DFT results

Crystal	Space group	Case	Functional	Result	expt.
TaTi2O6Br	Cmcm	-	r2SCAN+rVV10	net magnetization 0.00 μ_B/atom	-
Mg(OH)2	Cmc21	-	r2SCAN+U+rVV10	volume 7.6 Å^3/atom	Mg(OH)2 (P-3m1): volume = 8.20 Å³/atom (diffraction)
CuLiTe	F-43m	-	DFT (r2SCAN)	calculated density 5.82 g cm⁻³; decomposition energy (negative if stable) 16 meV per atom; atomisation energy per atom 3.20 eV/atom	-
Cr2Lu2O7	I41/a	double counting: following, kelvin: 600	PBEsol+DMFT at 600 K	magnetic-ion character at the poorer band edge in DMFT, set to 0 if gapless or if a wide band determines the gap 0.0 %	-